[LDA] hcp Cd, at 3 GPa: average volume per atom = 20 Å³ per atom; vs experimental value: Cd (P63/mmc) at ambient pressure: volume = 21.59 Å³/atom (diffraction)
[PBE+D3] wurtzite HgSe (space group P63mc): average volume per atom = 30 Å³ per atom; vs experimental value: HgSe (F-43m): volume = 27.98 Å³/atom (diffraction)
[PBEsol] NaCl-type InSe: average volume per atom = 25 Å³ per atom
[PBE] CuSn3 (space group P4/mmm, tetragonal): average volume per atom = 23 Å³ per atom
[PBEsol] ordered Ga0.5Al0.5P (space group R3m, rhombohedral): average volume per atom = 20 Å³ per atom
[PBE] Cs2PtC2 (space group P-3m1, trigonal): average volume per atom = 30 Å³ per atom; vs experimental value: volume = 28.71 Å³/atom (diffraction)
[PBE] TiW2Al (space group P4/mmm, tetragonal): average volume per atom = 16 Å³ per atom
[PBE] rock-salt PbSe (space group Fm-3m, cubic): average volume per atom = 30 Å³ per atom; vs experimental value: volume = 28.67 Å³/atom (298 K, diffraction)
[MACE-MPA-0 (machine-learned potential)] face-centered cubic Pt, +1.5% uniaxial strain along [110]: average volume per atom = 16 Å³ per atom; vs experimental value: unstrained Pt (Fm-3m): volume = 15.09 Å³/atom (diffraction)
[r2SCAN] B1 YAs, -3% biaxial strain in the (001) plane: average volume per atom = 23 Å³ per atom; vs experimental value: unstrained YAs (Fm-3m): volume = 24.21 Å³/atom (diffraction)
[PBE] B2 RhAl: average volume per atom = 14 Å³ per atom
[PBEsol] rock-salt TaC (space group Fm-3m): average volume per atom = 11 Å³ per atom; vs experimental value: volume = 11.04 Å³/atom (diffraction)
[LDA] Al4SbAs3 (space group P-43m): average volume per atom = 24 Å³ per atom
[optB88-vdW] Cs2SnI6 double perovskite: average volume per atom = 45 Å³ per atom; vs experimental value: volume = 43.67 Å³/atom (293 K, diffraction)
[SevenNet-0 (machine-learned potential)] potarite (PdHg) (space group P4/mmm, tetragonal): average volume per atom = 18 Å³ per atom; vs experimental value: volume = 16.95 Å³/atom (diffraction)
[Stillinger-Weber (force field)] hexagonal ZnS, -1% uniaxial strain along [0001]: average volume per atom = 20 Å³ per atom; vs experimental value: unstrained ZnS (P63mc): volume = 19.81 Å³/atom (diffraction)
[PBEsol] GaAl2P2As (space group P3m1, trigonal): average volume per atom = 21 Å³ per atom
[GFN1-xTB (tight binding)] InAl2PAs2 (space group P3m1, trigonal): average volume per atom = 23 Å³ per atom
[PET-OMAD-S (machine-learned potential)] O3-type NaCoO2, +0.5% biaxial strain in the (0001) plane: average volume per atom = 9 Å³ per atom
[SevenNet-l3i5+D3(BJ) (machine-learned potential)] cubic K3Sb: average volume per atom = 37 Å³ per atom; vs experimental value: volume = 38.29 Å³/atom (diffraction)
[WC] NaNCS (space group R3m): average volume per atom = 20 Å³ per atom; vs experimental value: NaNCS (Pnma): volume = 19.36 Å³/atom (diffraction)
[r2SCAN] antifluorite Rb2Se (space group Fm-3m, cubic), +1.2% biaxial strain in the (001) plane: average volume per atom = 44 Å³ per atom; vs experimental value: unstrained Rb2Se (Fm-3m): volume = 42.97 Å³/atom (diffraction)
[PET-OMAD-S (machine-learned potential)] ilmenite-type LiNbO3 (space group R-3, rhombohedral): average volume per atom = 11 Å³ per atom; vs experimental value: volume = 11.26 Å³/atom (diffraction)
[PBEsol] Si2GeC (space group P-4m2, tetragonal): average volume per atom = 15 Å³ per atom